Task: estimate the r²SCAN result for LaSrPdAg in Amm2.
Answer: density of states within about 0.2 eV of the Fermi level 0.776 states/eV per atom, mean Fermi velocity 4.291 10⁵ m/s, Drude plasma energy (mean over directions) 3.866 eV and resistivity times mean free path, ρλ (mean over directions) 15.49 10⁻¹⁶ Ω m²

Q: What does r²SCAN+SOC give for orthorhombic MoAlSi in Fdd2, #43 (at the lattice parameters of TaAlSi)?
A: The density of states within about 0.2 eV of the Fermi level is 0.643 states/eV per atom.

Task: estimate the LDA result for tetragonal TiZrSb in I4mm, #107.
Answer: density of states within about 0.2 eV of the Fermi level 1.040 states/eV per atom and mean Fermi velocity 2.443 10⁵ m/s

Task: estimate the OFR2 result for trigonal In3N2As in P3m1, #156.
Answer: density of states within about 0.2 eV of the Fermi level 0.153 states/eV per atom

Q: What does GGA-PBEsol give for orthorhombic Si4C3Ge in Pmm2, #25 (+1% (001) biaxial strain)?
A: The density of states within about 0.2 eV of the Fermi level is 0.099 states/eV per atom and the mean in-plane stress, positive in tension is 2.962 GPa.

Q: What does BLYP give for cubic CaMg in Pm-3m, #221?
A: The density of states within about 0.2 eV of the Fermi level is 0.881 states/eV per atom, the mean Fermi velocity is 5.422 10⁵ m/s, the Drude plasma energy (mean over directions) is 5.335 eV and the resistivity times mean free path, ρλ (mean over directions) is 11.79 10⁻¹⁶ Ω m².

Q: What does LAK give for full-Heusler MnCo2Ge?
A: The density of states within about 0.2 eV of the Fermi level is 0.360 states/eV per atom, the mean Fermi velocity is 5.252 10⁵ m/s, the spin polarisation near the Fermi level is 40.10 % and the largest spin moment on one atom is 3.297 μB.
When it is measured, the ordered moment is 3.25 μB (for Mn, XMCD).

Q: What does PBEsol+SOC give for ScGe2 in Cmcm (+2.4% uniaxial strain along [001])?
A: The density of states within about 0.2 eV of the Fermi level is 0.400 states/eV per atom.

Task: estimate the r²SCAN result for cubic TaMo7 in Im-3m, #229.
Answer: density of states within about 0.2 eV of the Fermi level 0.559 states/eV per atom

Task: estimate the HSE result for hexagonal ScCuSi in P63/mmc, #194 (+1.6% (0001) biaxial strain).
Answer: density of states within about 0.2 eV of the Fermi level 0.265 states/eV per atom, energy relative to the unstrained cell 6.209 meV/atom and mean in-plane stress, positive in tension 3.891 GPa

Task: estimate the r²SCAN result for tetragonal tricopper germanide (Cu3Ge) in I4/mmm, #139.
Answer: density of states within about 0.2 eV of the Fermi level 0.245 states/eV per atom, mean Fermi velocity 8.948 10⁵ m/s, Drude plasma energy (mean over directions) 7.263 eV, Drude plasma energy (in the basal plane) 7.610 eV, Drude plasma energy (along c) 6.514 eV and resistivity times mean free path, ρλ (mean over directions) 9.280 10⁻¹⁶ Ω m²

Task: estimate the LDA result for cubic LaNi4Cu in F-43m, #216.
Answer: density of states within about 0.2 eV of the Fermi level 1.019 states/eV per atom

Task: estimate the HSEsol+SOC result for trigonal Hf2TaSe4Te2 in P3m1, #156.
Answer: density of states within about 0.2 eV of the Fermi level 0.305 states/eV per atom

Q: What does rev-vdW-DF2 give for RhSn2 in Fm-3m (+2% biaxial strain in the (001) plane)?
A: The density of states within about 0.2 eV of the Fermi level is 0.455 states/eV per atom, the mean Fermi velocity is 7.294 10⁵ m/s, the energy relative to the unstrained cell is 7.824 meV/atom and the mean in-plane stress, positive in tension is 2.674 GPa.

Q: What does HSE03 give for monoclinic Ag2ScPd2 in C2/m, #12?
A: The density of states within about 0.2 eV of the Fermi level is 0.370 states/eV per atom.

Task: estimate the revTPSS result for NbCr3 in Immm.
Answer: density of states within about 0.2 eV of the Fermi level 0.622 states/eV per atom and mean Fermi velocity 5.036 10⁵ m/s